Heusler MnPd2Sb (Fm-3m), -0.8% uniaxial strain along [001] by GGA-PBEsol -> volume per atom 16 Å³ per atom [expt.: unstrained MnPd2Sb (Fm-3m): volume 16.48 Å³/atom (diffraction)]
TaNbC (P2/m) by LDA -> volume per atom 14 Å³ per atom